Calculated properties

- MgAg2GeTe4 (space group I-42m, No. 121): evGW@r2SCAN calculated smallest direct gap 1.042 eV
- GaAl2N3 (space group I-4m2), -2% biaxial strain in the (001) plane: HSE06@PBE calculated smallest direct gap 4.681 eV; vs observed: GaAl2N3 (alloy, P63mc): band gap 4.87 eV (film, optical transmittance and reflectance)
- ordered Ga0.75Al0.25P (space group P-4m2, No. 115): BEEF-vdW calculated smallest direct gap 1.814 eV
- wurtzite ZnTe, +2.4% isotropic strain within the (0001) plane: WC calculated smallest direct gap 0.955 eV; vs observed: ZnTe (P63mc): band gap 2.3 eV (nanostructure, micro-photoluminescence of single nanowires at room temperature)
- CdSe (space group P42/mnm, No. 136): HSE06 calculated smallest direct gap 1.651 eV; vs observed: CdSe (P63mc): band gap 1.7 eV (300 K)
- Cs4Br2IClF4 (space group Amm2, No. 38): DD-PBE0 calculated smallest direct gap 5.544 eV
- GaAl2P2Sb (space group I-4m2, No. 119), +3% biaxial strain in (001), no Poisson relaxation: PBEsol+D3(BJ) calculated smallest direct gap 1.048 eV
- ordered Al0.25In0.25Ga0.5As0.75Sb0.25 (space group Amm2, No. 38), +1.5% isotropic strain within the (001) plane: TASK calculated smallest direct gap 0.514 eV
- ordered In0.25Al0.75P0.25Sb0.75 (space group Pmm2, No. 25): r2SCAN calculated smallest direct gap 0.874 eV
- SrLa2SnO6 (space group R3, No. 146): HSE06 calculated smallest direct gap 5.468 eV
- Pb2GeSSe2 (space group Imm2, No. 44), at the lattice parameters of Pb2SnSSe2: HSE06 calculated smallest direct gap 0.967 eV
- LuTeCl (space group P4/nmm, No. 129), at the lattice parameters of CeTeCl: HSE03 calculated smallest direct gap 1.376 eV
- MgZn2Te3 (space group P3m1, No. 156): HSE06 calculated smallest direct gap 2.250 eV
- SrAl2S4 (space group I422), +1.6% biaxial strain in the (110) plane: QSGW calculated smallest direct gap 5.955 eV
- ordered Cd0.25Hg0.25Zn0.5Te (space group P-4m2, No. 115): DD-r2SCANH calculated smallest direct gap 1.454 eV
- ordered Cd0.5Zn0.5Se0.75Te0.25 (space group Pm, No. 6), +4.5% [001]/[010] shear strain: M08-HX calculated smallest direct gap 4.114 eV
- ordered Sc0.25Ga0.25Al0.5N (space group Cm, No. 8), -3% uniaxial deformation along [001]: HSE06 calculated smallest direct gap 4.754 eV
- β-Al2TiO5 (space group Cmcm, No. 63), [010] axis strained by +2.4%, remaining dimensions unchanged: HSE06 calculated smallest direct gap 4.957 eV
- CaY2SnO6 (space group R3), +4.5% biaxial strain in the (10-10) plane, other dimensions held: GW (G0W0 from PBE) calculated smallest direct gap 4.737 eV
- ordered Mg0.5Hg0.5SnAs1.5P0.5 (space group P1, No. 1), +0.75% isotropic strain within the (001) plane: PBEsol0+SOC calculated smallest direct gap 1.229 eV, energy relative to the unstrained cell 0.749 meV/atom, mean in-plane stress, positive in tension 0.594 GPa
- SnPbCd2SeTe3 (space group Pm, No. 6): r2SCAN50+SOC calculated smallest direct gap 2.849 eV
- AuAgF6 (space group R-3, No. 148): LDA calculated smallest direct gap 0.921 eV
- Li4BaP2 (space group R-3m, No. 166), at the lattice parameters of Li4BaAs2: RS-DDH calculated smallest direct gap 1.991 eV
- ordered In0.2Al0.8As0.8Sb0.2 (space group Imm2, No. 44): GW (G0W0 from r2SCAN) calculated smallest direct gap 1.818 eV
- ScTaO4 (space group C2/c, No. 15), -1.2% isotropic strain within the (001) plane: LDA calculated smallest direct gap 3.771 eV
- Li2TiF6 (space group P-31m, No. 162), +3.38% [0001]/[1-100] shear strain: r2SCAN+D3(BJ) calculated smallest direct gap 5.315 eV
- MgHg2Zn3Te6 (space group P3m1, No. 156), -3.6% uniaxial deformation along [0001]: BLYP+U (remark: doubtful: the gap is so narrow that the bands may be crossed or inverted) calculated smallest direct gap 0.120 eV
- ordered AlAs0.25Sb0.75 (space group P-4m2, No. 115): HLE17 calculated smallest direct gap 1.451 eV
- Pb2SnSTe2 (space group P3m1, No. 156), +1.6% biaxial strain in (0001), no Poisson relaxation: r2SCAN+rVV10 calculated smallest direct gap 0.637 eV
- hexagonal BN, +0.75% uniaxial deformation along [1-100]: r2SCAN+rVV10 calculated smallest direct gap 5.139 eV; vs observed: BN (hexagonal (layered), P63/mmc): smallest direct gap 6.42 eV (film, 300 K, photocurrent excitation spectroscopy)
- InGa2BP4 (space group R3m, No. 160): mTASK calculated smallest direct gap 0.769 eV
- NaB2NbO6 (space group R-3, No. 148): AM05 calculated smallest direct gap 3.529 eV